Simulation summary

| Compound | Space group | Case | lab value | Method | Remark | Result |
|---|---|---|---|---|---|---|
| YTiZr₆Cu₄ | I4mm | - | - | HSEsol | - | calculated band gap 0.00 eV |
| TaCu2 | Fd-3m | +1.6% biaxial strain in the (110) plane | - | PBEsol | - | volume 13.5 Å³ per atom |
| ScGaAlN₃ | P3m1 | - | - | r²SCAN+rVV10 | - | hole mass (harmonic mean over directions) 0.686 m_e |
| NiMgAs | F4̄3m | - | - | WC | - | volume 15.7 Å³ per atom |
| Hf4WSe6Te4 | P3m1 | - | - | HSE03 | - | calculated band gap 0.00 eV |
| Rb₂In₂As₂O | C2/m | - | - | TASK | - | median energy of the optical transitions 5.517 eV |
| C₂H₃N | P2₁/c | - | highest zone-centre phonon = 3000 cm⁻¹ (81 K, infrared transmission) | HSE06+D3(BJ) | without LO-TO splitting | highest zone-center phonon 3157 cm⁻¹ |
| SrPtO3 | Cmcm | - | - | r2SCAN | - | volume 12.5 Å³ per atom |
| MgHg3S2Se2 | R3m | +2% biaxial strain in the (0001) plane | - | PBEsol | - | reflectance at 589 nm 27.58 %; refractive index at 589 nm 2.975; extinction coefficient at 589 nm 0.795; refractive index at 193 nm 2.145; extinction coefficient at 193 nm 1.696 |
| Au₄Ga₃Bi₃ | P3m1 | in the unit cell of Au₄Ga₃Sb₃ | - | PBEsol | - | density of states within about 0.2 eV of the Fermi level 0.359 states/eV per atom; shear modulus (Hill average) 14.31 GPa; Young's modulus (Hill average) 41.16 GPa; elastic constant C11 132.6 GPa; elastic constant C12 104.4 GPa; elastic constant C13 95.14 GPa |
| Rb4CuAu3O8 | Cm | at 1.5 GPa | - | r2SCAN | doubtful: two programs disagree under PBEsol | calculated smallest direct gap 0.989 eV |
| Cd3ZnS3Te | P3m1 | at 3 GPa | - | r2SCAN | - | volume 24.9 Å³ per atom |
| Sn3P4 | P-43m | +1.6% biaxial strain in the (111) plane | - | PBEsol | - | volume 24.8 Å³ per atom |
| InGaSb₂ | P4/mmm | +3% uniaxial deformation along [110] | - | SCAN | - | density of states within about 0.2 eV of the Fermi level 0.570 states/eV per atom; mean Fermi velocity 8.947 10⁵ m/s |
| Fe₆SiGe | P4/mmm | treated as non-magnetic | - | PBEsol | - | volume 10.5 Å³ per atom |
| CoPt2Cu2 | P-3m1 | - | - | r2SCAN | - | volume 13.3 Å³ per atom |